In the lab, unstrained MgGeO3 (Pbca) shows an optical gap of 5.68 eV (polycrystal, 295 K, diffuse reflectance). Within DFT-HSE06, ilmenite-type MgGeO<sub>3</sub> (space group R-3, No. 148) (-2% uniaxial strain along [0001]) is found to have a calculated band gap of 5.97 eV.
Measurements on MgGeN2 (Pna21) find a band gap of 4.28 eV (film, optical transmittance). Within DFT (LDA), MgGeN2 (space group P3m1) is found to have a calculated band gap of 0.38 eV.
Within DFT-HSE06, Hg2Cd2Se3Te (space group Pm) (-1.5% biaxial strain in the (100) plane) is found to have a calculated band gap of 0.33 eV.
Within optB88-vdW, Y<sub>3</sub>RuAl<sub>3</sub>Sn<sub>2</sub> (space group P-62m, No. 189) is found to have a calculated band gap of 0.00 eV.
BaSrTe2 (space group R3m) was studied in TASK, where its calculated band gap equals 3.14 eV.
Within DFT-HSE06, TaNiGa (space group I4mm, No. 107) is found to have a calculated band gap of 0.00 eV.
Within DFT-HSE06, TiTaCuC (space group R3m, No. 160) (on the lattice of TiTaAuC) is found to have a calculated band gap of 0.00 eV.
Within DFT-PBEsol, sinoite (Si<sub>2</sub>N<sub>2</sub>O) (+1.6% biaxial strain in the (100) plane, other dimensions held) is found to have a calculated band gap of 4.71 eV.
Experiment gives unstrained WS2 (layer-type, P63/mmc) a band gap of 1.35 eV. 2H-WS2 (space group P63/mmc) (+1% biaxial strain in the (0001) plane) was studied in DFT (LDA), where its calculated band gap equals 0.91 eV.
Hf2ZrGa3 (space group Cmmm) (+0.75% biaxial strain in the (001) plane) was studied in DFT-HSE06, where its calculated band gap equals 0.00 eV.
Within MS1, Nb<sub>7</sub>Pt (space group I4/mmm, No. 139) (on the lattice of V7Pt) is found to have a calculated band gap of 0.00 eV.
Within DFT-HSE06, Rb<sub>2</sub>PbI<sub>4</sub> (space group C2/m, No. 12) is found to have a calculated band gap of 3.23 eV.
Within DFT-r2SCAN, tetragonal zircon BiVO4 (space group I41/amd) is found to have a calculated band gap of 2.87 eV.
Within HSE06+D3(BJ), HgGaCl<sub>4</sub> (space group P-1, No. 2) is found to have a calculated band gap of 3.93 eV.
Within DFT-PBEsol, ScRbO<sub>2</sub> (space group R-3m, No. 166) is found to have a calculated band gap of 3.24 eV.
GeSi<sub>2</sub> (space group P-3m1, No. 164) (+3% biaxial strain in the (0001) plane, other dimensions held) was studied in DFT-PBEsol, where its calculated band gap equals 0.39 eV.
Within GW (G0W0@r2SCAN), Rb<sub>3</sub>NbSeTe<sub>3</sub> (space group R3m, No. 160) (+1.2% biaxial strain in the (0001) plane) is found to have a calculated band gap of 2.69 eV.
Sc<sub>5</sub>TiW<sub>2</sub>Zn<sub>4</sub> (space group I4mm, No. 107) was studied in HSE12s, where its calculated band gap equals 0.00 eV.
Within DFT-HSE06, K2NiF4-type Rb<sub>2</sub>ZnF<sub>4</sub> is found to have a calculated band gap of 6.73 eV.
Mg5Se2Te3 (space group I-4m2) (on the lattice of Mg5S2Te3) was studied in HISS, where its calculated band gap equals 3.75 eV.
In experiments on FeSi (cubic), the band gap is 0.06 eV (approximate, at or below 100 K; gap disappears on warming). Within DFT-HSE06, FeSi (space group Pm-3m) (at 3 GPa) is found to have a calculated band gap of 0.00 eV.
In the lab, Al0.4Ga0.6N (alloy, wurtzite, P63mc) shows a band gap of 4.22 eV (film, 295 K, optical transmission). Within r2SCANh, Ga<sub>3</sub>Al<sub>2</sub>N<sub>5</sub> (space group I-4m2, No. 119) (at 4 GPa) is found to have a calculated band gap of 3.82 eV.
Within r2SCAN+SOC, CaYRh<sub>2</sub> (space group Fm-3m, No. 225) is found to have a calculated band gap of 0.00 eV.
Experimentally, Ca2SnO4 (Pbam) has a band gap of 5.05 eV. Ca<sub>2</sub>SnO<sub>4</sub> (space group I4/mmm, No. 139) was studied in DFT-HSE06, where its calculated band gap equals 4.60 eV.